Computed values

According to r2SCAN+rVV10, WGeSiO6 in P2 has a calculated smallest valence-to-conduction band gap at the same k-point of 3.013 eV.

According to GW (G0W0 from PBEsol), InAlN₂ in P3m1, no. 156 (under biaxial strain of +1% in the (0001) plane, other dimensions fixed) has a calculated smallest valence-to-conduction band gap at the same k-point of 1.890 eV. Measurements on Al0.5In0.5N (alloy, wurtzite, P63mc) find an optical gap of 2.56 eV (film, sputtered on sapphire, degenerate n-type 10^20-10^21 cm-3, Burstein-Moss shifted).

At the PBE+D3(BJ) level, H₂CdO₂ in P3̄m1, no. 164 shows a calculated smallest valence-to-conduction band gap at the same k-point of 2.045 eV.

According to r²SCAN, Hg₂GeSe₄ in I4̄, no. 82 (+1.5% (100) biaxial strain) has a calculated smallest valence-to-conduction band gap at the same k-point of 0.767 eV. When unstrained Hg2GeSe4 (I-4) is measured, the optical gap is 1.17 eV (at an unstated temperature, by diffuse reflectance).

According to r²SCAN, Pb2SSe in P4/nmm (-2.4% uniaxial strain along [001]) has a calculated smallest valence-to-conduction band gap at the same k-point of 0.571 eV. In the lab, unstrained PbS0.5Se0.5 (alloy, Fm-3m) shows a band gap of 0.33 eV (300 K).

According to HSE06@PBE, TlAg₃Se₂ in C2/m, no. 12 (-0.8% (001) biaxial strain) has a calculated smallest valence-to-conduction band gap at the same k-point of 1.173 eV.

At the PBEsol+U level, HfTiO₄ in I4₁/a, no. 88 shows a calculated smallest valence-to-conduction band gap at the same k-point of 3.611 eV.

According to PBE0, Bi₃Sb₅ in R3m, no. 160 (-0.75% (0001) biaxial strain) has a calculated smallest valence-to-conduction band gap at the same k-point of 0.992 eV.

According to PBE0@PBE, SnCdO₂ in P2₁/m, no. 11 (cell parameters taken from SnZnO₂) has a calculated smallest valence-to-conduction band gap at the same k-point of 2.150 eV.

At the GLLB-SC level, BN in P-6m2 (-1.5% biaxial strain in the (0001) plane) shows a calculated smallest valence-to-conduction band gap at the same k-point of 7.673 eV. Experimentally, BN (hexagonal layered, P63/mmc) has a smallest direct gap of 6.36 eV (film, 300 K, photocurrent excitation spectroscopy).

At the HSE06@PBE level, Ba₂BiTaO₆ in Amm2, no. 38 shows a calculated smallest valence-to-conduction band gap at the same k-point of 1.580 eV. In the lab, Ba2BiTaO6 (R-3) shows a band gap of 3.2 eV (film, 40 nm, optical absorption).

According to GW (G0W0 from PBE), NaCl-type CsH has a calculated smallest valence-to-conduction band gap at the same k-point of 4.197 eV. Experimentally, it has a band gap of 4.4 eV (at zero pressure).

At the PBEsol level, In₂BAlN₄ in I4̄, no. 82 shows a calculated smallest valence-to-conduction band gap at the same k-point of 1.485 eV.

At the PBE level, Al₂PAs in P3m1, no. 156 (under uniaxial strain of -2.4% in the [0001] direction, other dimensions fixed) shows a calculated smallest valence-to-conduction band gap at the same k-point of 1.842 eV.

At the HSE06+D3(BJ) level, alpha-BeSO₄ (-3% axial strain in the [110] direction) shows a calculated smallest valence-to-conduction band gap at the same k-point of 9.289 eV.

According to GW (G0W0 from PBE), Si₂CGe in I4̄2d, no. 122 has a calculated smallest valence-to-conduction band gap at the same k-point of 1.044 eV.

At the PBE level, Li4CaB2O6 in Pnnm (+3% biaxial strain in the (100) plane, other dimensions held) shows a calculated smallest valence-to-conduction band gap at the same k-point of 4.479 eV.

According to LDA, GaAlB₂N₄ in Cm, no. 8 (+3% axial strain in the [001] direction) has a calculated smallest valence-to-conduction band gap at the same k-point of 3.717 eV.

According to HSE06@PBE, GaAlN₂ in P3m1, no. 156 (under biaxial strain of -1.5% in the (0001) plane, other dimensions fixed) has a calculated smallest valence-to-conduction band gap at the same k-point of 3.886 eV.

According to HSE06@PBE, InAl₂PAs₂ in I4̄m2, no. 119 (at 0.5 gigapascals) has a calculated smallest valence-to-conduction band gap at the same k-point of 2.021 eV.

At the HSE06 level, YIn₄N₅ in I4/mmm, no. 139 (cell parameters taken from YSc₄N₅) shows a calculated smallest valence-to-conduction band gap at the same k-point of 1.802 eV.

According to GW (G0W0 from PBE), cubic SrTiO₃ (under uniaxial strain of +1.6% in the [111] direction, other dimensions fixed) has a calculated smallest valence-to-conduction band gap at the same k-point of 3.551 eV. As measured, unstrained SrTiO3 (perovskite, Pm-3m) has a smallest direct gap of 3.75 eV (ellipsometry).

According to HSE06@PBE, GaAlSeS in P3m1, no. 156 (under biaxial strain of +2.4% in the (0001) plane, other dimensions fixed) has a calculated smallest valence-to-conduction band gap at the same k-point of 1.993 eV.

At the HSE06@PBE level, Hg₃AsSe₄I in P6₃mc, no. 186 (applied [11̄00]–[112̄0] shear of +2.25%) shows a calculated smallest valence-to-conduction band gap at the same k-point of 1.968 eV.